DFT results

PBEsol predicts that WMoAl2 [Pm] (on the lattice of WMoNi2) has a DOS within ~0.2 eV of E_F of 0.443 states/eV per atom, a Drude ħω_p (rms average over x, y and z) of 5.652 eV and a ρ × λ (directional average) of 9.660 10⁻¹⁶ Ω m².
rev-vdW-DF2 gives MgCoGe [P4/nmm] (+0.75% biaxial strain in the (001) plane) a DOS within ~0.2 eV of E_F of 0.679 states/eV per atom, a strain-induced change in total energy of 0.943 meV per atom and a half-trace of the in-plane stress tensor (compression negative) of 1.176 GPa.
r²SCAN predicts that InCuFeTi [F-43m, No. 216] (remark: not the ground state; doubtful) has a DOS within ~0.2 eV of E_F of 0.502 states/eV per atom, a Fermi velocity averaged over the Fermi surface of 4.190 10⁵ m/s, a spin polarization near the Fermi level of 2.94 % and a largest atomic spin magnetic moment of 2.487 μ_B.
optB86b-vdW gives Cu2NiLa [R-3m, No. 166] (at the lattice parameters of SrNiCu2) a DOS within ~0.2 eV of E_F of 0.922 states/eV per atom and a Fermi velocity averaged over the Fermi surface of 2.550 10⁵ m/s.
PBEsol gives MoNb3CN2 [Immm, No. 71] a DOS within ~0.2 eV of E_F of 0.400 states/eV per atom, a VRH shear modulus G of 173.1 GPa, a Young's modulus (Voigt–Reuss–Hill average) of 436.2 GPa, a Voigt-Reuss-Hill Poisson ratio ν_VRH of 0.260, a v_L (polycrystal) of 7.918 km/s and a transverse elastic wave velocity in the polycrystal of 4.511 km/s.
HISS predicts that Ag3CeBi2 [P-3m1] has a DOS within ~0.2 eV of E_F of 0.014 states/eV per atom and a largest atomic spin magnetic moment of 1.009 μ_B.
optB88-vdW gives AlRhMg [P-62m, No. 189] a DOS within ~0.2 eV of E_F of 0.357 states/eV per atom.
LDA gives Cu2NiSc3 [Cmmm, No. 65] (P = 8 GPa) a DOS within ~0.2 eV of E_F of 0.684 states/eV per atom.
SCAN+rVV10 predicts that D019 SnFe3 [P63/mmc, No. 194] (-2.4% equibiaxial strain in (0001)) has a DOS within ~0.2 eV of E_F of 0.557 states/eV per atom, a spin polarization near the Fermi level of -28.14 %, a largest atomic spin magnetic moment of 2.625 μ_B, a strain-induced change in total energy of 9.806 meV per atom and a half-trace of the in-plane stress tensor (compression negative) of -5.983 GPa. When unstrained SnFe3 (P63/mmc) is measured, the ordered moment is 2.27 μB (single crystal, for Fe, 2 K, SQUID saturation magnetisation per Fe).
HSE06 gives PbGe3 [I-42d, No. 122] a DOS within ~0.2 eV of E_F of 0.023 states/eV per atom, a VRH shear modulus G of 37.87 GPa, a Young's modulus (Voigt–Reuss–Hill average) of 92.30 GPa, a second-order elastic constant C11 of 91.57 GPa, a second-order elastic constant C12 of 35.41 GPa and a second-order elastic constant C13 of 37.02 GPa.
HSE06 predicts that AlGa2AuSb4 [C2/m, No. 12] has a DOS within ~0.2 eV of E_F of 0.384 states/eV per atom.
r2SCAN+SOC gives Ti5Zn [P-6m2, No. 187] a DOS within ~0.2 eV of E_F of 0.849 states/eV per atom.